DFT-LDA gives Cu2Sb-type MnAlGe [P4/nmm, #129] a magnetic moment of 0.68 μB per atom. In the lab, it shows a saturation moment per atom of 0.567 μB (Cu2Sb type).

v2-sregTM predicts that Ge4SSeTe2 [R-3m, #166] (remark: doubtful) has a hole eff. mass (directional harmonic avg.) of 0.032 m₀.

HSE06 hybrid DFT gives L12 TiAl3 (remark: without LO-TO splitting) a highest Γ-point phonon frequency of 354 cm-1.

HSE12 gives Ir3Mg [Cmmm, #65] (remark: without LO-TO splitting) a highest Γ-point phonon frequency of 327 cm-1.

r2SCAN meta-GGA gives β-Ga2O3 [C2/m, #12] a mean atomic volume of 10.6 A^3/atom. Experiment gives it a volume of 10.44 Å³/atom (273 K, diffraction).

GW (G0W0 from HSE06) gives SrCu2Se2 [P-3m1, #164] a calculated bandgap of 1.55 eV.

r2SCAN meta-GGA predicts that Sr2MgO2ClBr [I4mm] has a mean atomic volume of 19.1 A^3/atom.

WC predicts that K2ZrH6 [P-62m, #189] has a softest optical mode frequency at q = 0 (negative if unstable) of 79.53 cm-1.

N12 predicts that Cd3Hg2S4Te [Imm2, #44] has a formation energy per atom of -0.33 eV atom⁻¹.

GGA-PBEsol predicts that KTl2NbSe4 [I-42m, #121] has a mean atomic volume of 30.1 A^3/atom.

r2SCAN meta-GGA predicts that ZnSiN2 [P3m1, #156] (uniaxial strain ε = +1.5% along [11-20]) has an E(ε) − E(0) of 1.964 meV atom⁻¹ and an axial stress under uniaxial loading (tensile positive) of 4.109 GPa.

MACE-MPA-0 (machine-learned potential) predicts that GaTaO4 [F-43m] has a softest optical mode frequency at q = 0 (negative if unstable) of 18.33 cm-1.

GGA-PBEsol gives Ti4HfRu [P4/mmm, #123] an elastic stiffness c33 of 169.2 GPa, an elastic stiffness c44 of 72.27 GPa, a Drude ħω_p (rms average over x, y and z) of 4.300 eV, an in-plane Drude plasma frequency of 4.835 eV, a Drude ħω_p (c-axis component) of 2.954 eV and a directionally averaged resistivity–mean free path product of 9.346 10⁻¹⁶ Ω m².

GGA-PBEsol predicts that SnPbHf2O6 [R3m, #160] (remark: doubtful: two programs disagree under PBEsol) has a signed birefringence (n_ε − n_ω) of -0.068.

rVV10 predicts that HfZrTiSe6 [P3m1] (on the lattice of HfZrTiS6) has a softest optical mode frequency at q = 0 (negative if unstable) of 34.15 cm-1.

HSE06 hybrid DFT gives LiZnAsO4 [I-4, #82] (in the unit cell of LiZnPO4) (remark: without LO-TO splitting) a highest Γ-point phonon frequency of 860 cm-1.